CuHg2GaS4 (space group I-42m) was studied in HSE06 hybrid DFT, where its magnetization M equals 0.0 Bohr magnetons per atom.
phosphorus trifluoride (PF3) (space group Pnma, #62) was studied in PBE0, where its cell volume per atom equals 25 Å³/atom.
Within r2SCAN+rVV10, In2SbSe2 (space group C2/m, #12) is found to have a magnetization M of 0.0 Bohr magnetons per atom.
Within r2SCAN meta-GGA, AlCo2Fe3 (space group P-3m1, #164) is found to have a magnetization M of 1.8 Bohr magnetons per atom.
Sb2SiO5 (space group C2/c, #15) was studied in r2SCAN+rVV10, where its cell volume per atom equals 14 Å³/atom.
Within r2SCAN+U, vanadyl arsenate (VO(AsO4)) (space group C2, #5) is found to have a cell volume per atom of 12 Å³/atom. Measurements on VO(AsO4) (P21/c) find a volume of 11.92 Å³/atom (298 K, diffraction).
Within r2SCAN meta-GGA, SnIn2BeAs2P2 (space group Fmm2, #42) is found to have a magnetization M of 0.0 Bohr magnetons per atom.
Within HSE06 hybrid DFT, AlScCO (space group R-3m, #166) is found to have a magnetization M of 0.0 Bohr magnetons per atom.
Within r2SCAN+U, Cr2Al3Y3O12 (space group Ia-3d, #230) (remark: the magnetic order is undecided) is found to have a maximum local magnetic moment of 2.47 Bohr magnetons, a magnetization of 0.31 T and a FM stabilisation energy against the most favourable competing order of 0.0 meV per magnetic atom.
Within Boltzmann equation in PET-MAD, on a structure that the potential relaxed and DFT didn't, MgSiB2O6 (space group R-3, #148) (temperature: 300) is found to have a proportion of lattice thermal conductivity due to interband phonon tunnelling at room temperature (Boltzmann transport, machine-learned interatomic potential) of 1.63 %, a 4ph share of the total scattering rate of heat-carrying phonons at room temperature (phonon BTE with an ML potential) of 4.3 %, a Λ50 at room temperature (phonon BTE, MLIP) of 33.2 nm, a BTE-calculated a-axis lattice thermal conductivity κL at room temperature using a machine learning potential (MLP) of 26.01 W/mK, a MLIP-based phonon thermal conductivity in the b direction at room temperature from Boltzmann transport theory of 26.01 W/mK and a lattice contribution to the c-axis thermal conductivity at room temperature from Boltzmann transport theory with a machine learning potential (MLP) of 15.11 W/mK.
Within r2SCAN+rVV10, RuFe3S8 (space group R-3, #148) (temperature: 300) is found to have a highest principal lattice thermal conductivity (LTC) at room temperature from an r2SCAN phonon BTE calculation of 32.97 W/mK, a r2SCAN-BTE orientationally averaged lattice thermal conductivity at room temperature in the isotopically pure limit of 35.91 W/mK, a τ_4ph⁻¹/τ_tot⁻¹ for heat-carrying modes (r2SCAN-BTE, T = 300 K) of 4.0 %, a Λ at κ_cum/κL = 0.5 (r2SCAN phonon BTE, 300 K) of 60.5 nm, a κph,a (300 K, r2SCAN BTE) of 32.84 W/mK and a component of the lattice thermal conductivity tensor along b at room temperature (DFT-r2SCAN, BTE) of 32.84 W/mK.
Ti2LuLiO6 (space group Pnma, #62) was studied in r2SCAN meta-GGA, where its E_hull (compound itself excluded from the hull) equals 17 meV per atom.